With DFT (r2SCAN), we obtain for the zinc tantalum oxide ZnTa₂O₆ (P4₂/mnm, tetragonal) a low-frequency dielectric constant of 36. As measured, ZnTa2O6 (Pbcn) has a static permittivity of 38 (ceramic, at microwave frequency).

Calculations on rutile MnF₂ with r2SCAN+U, with HSE06's ε∞ (remark: with the DFT code's ε∞) yield a low-frequency dielectric constant of 7.

Calculations on dolomite CaMg(CO₃)₂ (R3̄, rhombohedral) with HSEsol yield a low-frequency dielectric constant of 7. Measurements on it find a static permittivity of 8 (dolomite).

With r2SCAN0, we obtain for the cadmium oxide CdO (Fm3̄m, cubic) a low-frequency dielectric constant of 16. Experiment gives CdO (Fm-3m) a static permittivity of 21.9 (300 K, infrared reflectivity).

With hybrid DFT (HSE06), we obtain for Na2WO4 (Fd-3m) a low-frequency dielectric constant of 6. Measurements on it find a static permittivity of 5.6 (ceramic, microwave frequency).

Calculations on B1 RbBr with B3LYP yield a low-frequency dielectric constant of 5. As measured, it has a static permittivity of 4.7 (NaCl type).

Calculations on the neodymium scandium oxide NdScO₃ (Pnma, orthorhombic) with HSEsol yield a low-frequency dielectric constant of 22. Measurements on NdScO3 (Pnma) find a static permittivity of 27 (polycrystal, 298 K).

With r2SCAN+U, with HSE06's ε∞, we obtain for T′-Nd₂CuO₄ a low-frequency dielectric constant of 16. When it is measured, the static permittivity is 19.3 (single crystal, in the basal plane, 300 K, infrared reflectance).

Calculations on the barium vanadium oxide Ba₃V₄O₁₃ (C2/c, monoclinic) with PBE+U (remark: it relaxed far from the starting structure) yield a low-frequency dielectric constant of 11. Measurements on Ba3V4O13 (C2/c) find a static permittivity of 9.6 (polycrystal, microwave dielectric measurement).

With HSE06+D3, we obtain for the cadmium telluride CdTe a low-frequency dielectric constant of 10. Experiment gives it a static permittivity of 10.2 (zincblende, 300 K).

Calculations on sillenite-type Bi₁₂GeO₂₀ with hybrid DFT (HSE06) yield a low-frequency dielectric constant of 44. As measured, it has a static permittivity of 40 (sillenite, 298 K).

With r2SCAN+D3, we obtain for β-GaS (P63/mmc) a low-frequency dielectric constant of 8. Experimentally, GaS (P63/mmc) has a static permittivity of 8.63 (average over crystal directions).

With DFT (PBE), we obtain for scheelite SrWO₄ (I4₁/a, tetragonal) a low-frequency dielectric constant of 10. As measured, it has a static permittivity of 8.6 (powder, microwave permittivity measurement).

Calculations on rock salt NaBr (Fm3̄m, cubic) with HSEsol yield a low-frequency dielectric constant of 6. Experiment gives it a static permittivity of 5.99 (bulk).

Calculations on perovskite KMgF₃ (Pm3̄m, cubic) with B3LYP yield a low-frequency dielectric constant of 7. In experiments on KMgF3 (Pm-3m), the static permittivity is 5.98.

Calculations on the barium cobalt fluoride BaCoF₄ (Cmc2₁, orthorhombic) with r2SCAN+U, with HSE06's ε∞ yield a low-frequency dielectric constant of 11.

With HSE06+D3, we obtain for hexagonal perovskite Ba₅Ta₄O₁₅ a low-frequency dielectric constant of 32. In the lab, it shows a static permittivity of 30 (ceramic, microwave frequency).

Calculations on Ca₄GdO(BO₃)₃ (Cm, monoclinic) with B3LYP yield a low-frequency dielectric constant of 11. In the lab, it shows a static permittivity of 13.3 (along b, capacitance at 100 kHz).

Calculations on Si with PBE0 yield a low-frequency dielectric constant of 11. Measurements on Si (Fd-3m) find a static permittivity of 11.8 (298 K).

With r2SCAN+rVV10, we obtain for the potassium vanadium oxide KVO₃ (Pbcm, orthorhombic) a low-frequency dielectric constant of 11. Experimentally, it has a static permittivity of 9.5 (single crystal, along Z).

With hybrid DFT (HSE06), we obtain for α-GeSe (Pnma) a low-frequency dielectric constant of 18.

With HSEsol, we obtain for rutile TiO₂ (P4₂/mnm, tetragonal) a low-frequency dielectric constant of 203. Experimentally, TiO2 (P42/mnm) has a static permittivity of 85 (rutile, microwave substrate).

With DFT (PBE), we obtain for rock salt RbI (Fm3̄m, cubic) a low-frequency dielectric constant of 6. Experiment gives it a static permittivity of 4.79 (NaCl structure, 200 K).

With DFT (PBE), we obtain for rock-salt PbTe (Fm-3m) a low-frequency dielectric constant of 521. When it is measured, the static permittivity is 400.

With DFT (r2SCAN), we obtain for scheelite-type SrMoO₄ (I4₁/a, tetragonal) a low-frequency dielectric constant of 9. Experimentally, it has a static permittivity of 9.49 (ceramic, microwave frequency).

With HSEsol, we obtain for copper metaborate CuB₂O₄ a low-frequency dielectric constant of 6. Experiment gives CuB2O4 (I-42d) a static permittivity of 5.3 (tetragonal, ceramic, 293 K, terahertz time domain spectroscopy).

With HSE06+D3, we obtain for Bi₄Si₃O₁₂ (I4̄3d, cubic) a low-frequency dielectric constant of 15. As measured, it has a static permittivity of 13.7 (eulytite, single crystal, 298 K).

With revPBE, we obtain for the barium terbium niobium oxide Ba₂TbNbO₆ (I4/m, tetragonal) a low-frequency dielectric constant of 67. In experiments on Ba(Tb0.5Nb0.5)O3 (alloy, perovskite), the static permittivity is 39 (ceramic, at microwave frequencies).

With B3LYP, we obtain for eskolaite (Cr₂O₃) a low-frequency dielectric constant of 11. As measured, it has a static permittivity of 11.8.

With DFT (r2SCAN), we obtain for chalcopyrite ZnSiAs₂ a low-frequency dielectric constant of 13.

With r2SCAN0, we obtain for Li3BO3 (P21/c) a low-frequency dielectric constant of 6. In the lab, it shows a static permittivity of 5 (ceramic, microwave frequency, sintered at 600 C).

With PBE+D3, we obtain for rutile ZnF₂ (P4₂/mnm, tetragonal) a low-frequency dielectric constant of 8.